| crystal | space group | system | method | calculated energy band gap [eV] | measured |
|---|---|---|---|---|---|
| SrPbSb2O8 | P-1 | - | HSE06 | 1.8 | - |
| tetragonal CdZn4Te5 | I-4 | - | HSE06 | 2.1 | - |
| orthorhombic Fe2GeO5 | Pmc21 | - | HSE06 | 4.1 | - |
| monoclinic AlHTe | P21/c | - | r2SCAN+rVV10 | 2.0 | - |
| WFeSi | Pnma | - | r²SCAN | 0.0 | - |
| hexagonal Be7B2C3 | P63mc | - | r2SCANh | 0.4 | - |
| tetragonal CoMnTe2 | P-4m2 | - | r2SCAN+rVV10 | 0.0 | - |
| foordite SnNb2O6 | - | - | HSE06 | 2.5 | band gap 2.4 eV |
| PdSiS3 | Cmmm | - | HSE06 | 2.2 | - |
| rhombohedral Al3CO2 | R-3m | - | r2SCAN+rVV10 | 0.0 | - |
| orthorhombic La3AgO5 | Pbcm | - | r²SCAN | 2.7 | - |
| tetragonal MgCN2 | I-42d | - | DD-RSH-CAM | 7.4 | - |
| monoclinic V3Fe5Zn2 | Cm | - | r²SCAN | 0.0 | - |
| monoclinic Cu3(PO4)2 | P21/c | - | HSE06 | 3.8 | - |
| Sn3Si | P2221 | - | r²SCAN | 0.0 | - |
| tetragonal MgBeC | P4/nmm | - | HSE06 | 2.2 | - |
| MgInN | P2221 | - | r²SCAN | 0.0 | - |
| BaCuSeS | Cmce | - | HSE06 | 1.6 | - |
| rhombohedral Sb2TeSe2 | R-3m | - | G0W0 with spin-orbit coupling | 0.1 | - |
| (H3O)LiSO4 | Pna21 | - | HSE06 | 7.7 | - |
| monoclinic V(AsO3)(O2) | Cc | - | DD-r2SCANH with spin-orbit coupling | 4.3 | - |
| orthorhombic RaAg2Au4 | Pnma | - | r²SCAN | 0.0 | - |
| tetragonal Cu2ScAlCr8S16 | P-4m2 | - | HSE06 | 2.1 | - |
| monoclinic FeTe4 | P21/c | spin-restricted | r2SCAN+rVV10 | 0.0 | - |
| Mn2Co5Sn | Cmmm | - | r²SCAN | 0.0 | - |
| triclinic SiBAsO6 | P1 | - | HSE06 | 6.2 | - |
| triclinic NiCO3·5H2O | P-1 | - | HSE06 | 5.4 | - |
| monoclinic TlAgF4 | P21/c | - | HSE06 | 1.2 | - |
| α-SnS | - | spin-restricted | r2SCAN+rVV10 | 1.0 | SnS (orthorhombic, Pnma): band gap 1.07 eV (ceramic) |
| VW2 | Fmmm | - | r²SCAN | 0.0 | - |
| tetragonal MgIn2Se4 | I-4 | - | HSE06 | 2.3 | - |
| hexagonal MoMn2 | P63/mmc | - | r²SCAN | 0.0 | - |